Mg6La4LiAg (Fmm2)
functional: r2SCAN
lowest optical phonon at the zone centre (negative if imaginary): 35.64 cm⁻¹

cuprous chromite (Cmcm), at 1.5 GPa
functional: TASK
largest spin moment on one atom: 2.999 μB
lab value: CuCrO2 (R-3m): ordered moment = 2.8 μB (for Cr, give or take 0.2, the largest moment of an elliptical helix, at 5 K, by neutron diffraction, on a single crystal)

zinc diarsenide (P-3m1)
functional: r2SCAN
volume: 18.9 Å³/atom
lab value: ZnAs2 (P21/c): volume = 23.29 Å³/atom (diffraction)

Pb4Sn2SeTe5 (P3m1)
functional: PET-OMat-S (machine-learned potential)
volume: 33.8 Å³/atom

Sc3TlIn2Te6 (C2/m)
functional: HSE06
formation energy: -1.04 eV/atom

SrCd2SnSi (I4mm)
functional: PBEsol
remark: doubtful
density of states within about 0.2 eV of the Fermi level: 0.377 states/eV per atom

Ti6AgSn (P-6m2)
functional: LDA+SOC
remark: doubtful: the average over energy may be far from the value at the Fermi level itself, and can even change the other way
density of states within about 0.2 eV of the Fermi level: 1.272 states/eV per atom

ZrAs2O6F2 (P-3m1), at 4 GPa
functional: r2SCAN+D3(BJ)
remark: without LO-TO splitting
highest zone-center phonon: 1033 cm-1

AgPt (P4/mmm), 3 + 3 superlattice
functional: HSE06
calculated band gap: 0.00 eV

K2NaTiOF5 (I4mm)
functional: SevenNet-l3i5+D3(BJ) (machine-learned potential)
volume: 14.7 Å³/atom

La2ScIn3Te6 (Cm)
functional: r2SCAN
density: 5.510 g/cm³
mean distance to the nearest neighbour: 3.100 Å
lattice constant a: 7.808 Å
lattice constant b: 13.50 Å
lattice constant c: 8.603 Å
β of the conventional cell: 107.7 °

ordered Ba1.5Sr0.5GeS4 (Pm)
functional: SG4
calculated smallest direct gap: 2.389 eV

ordered AlAs0.25Sb0.75 (P3m1)
functional: PET-OMAD-S (machine-learned potential)
remark: without LO-TO splitting
highest zone-center phonon: 344 cm-1

LaZn2Ge2 (C2/m)
functional: PBEsol
resistivity at 300 K: 28.6 μΩ cm

Sn2HfSiO8 (Cmmm)
functional: LDA
remark: doubtful: it includes the strain energy of another functional's geometry
formation energy: -2.65 eV/atom

diantimony pentoxide (C2/c)
functional: HSE06
calculated band gap: 2.43 eV
lab value: Sb2O5 (phase not stated): band gap = 3.0 eV (anodic passive film on the metal)